DFT results

crystal	space group	case	measured	theory	result
hexagonal ZnTe	P63mc, no. 186	biaxially strained by -1.5% in the (11-20) plane	ZnTe (P63mc): band gap 2.3 eV (nanostructure, micro-photoluminescence of single nanowires at room temperature)	PBEsol+D3	calculated smallest direct gap 1.506 eV
NaIn2LaP2	P-3m1	-	-	BLYP	density of states within about 0.2 eV of the Fermi level 0.641 states/eV per atom
GeZrO3	P4mm, no. 99	-	-	HLE17	onset of strong absorption (10 per μm) 4.158 eV; reflectance at 589 nm 16.07 %; refractive index at 589 nm 2.338; extinction coefficient at 589 nm 0.000; refractive index at 193 nm 2.518; extinction coefficient at 193 nm 2.016
C8H8O2Te2	P-1, no. 2	-	-	optB88-vdW	calculated smallest direct gap 0.495 eV
WRh	Amm2, no. 38	same cell size and shape as CrRh	unstrained WRh (phase not stated): band gap 0 eV (a metal, no gap)	PBEsol+DMFT	calculated band gap 0.00 eV
Al2Ga3As5	Imm2, no. 44	-	-	PET-OMat-S+D3(BJ) (machine-learned potential)	formation energy -0.34 eV per atom
Sc2Ag2Cu2MgIn	P-4m2	-	-	HSE06	formation energy -0.28 eV per atom
SnGeBi4Se8	-	sheet	-	r²SCAN+D3(BJ)	lattice constant a 4.083 Å; lattice constant b 7.073 Å; mean distance to the nearest neighbour 2.817 Å; height between the outermost atoms 10.88 Å; shortest distance from Bi to its first shell of neighbours 2.835 Å; longest distance from Bi to its first shell of neighbours 3.077 Å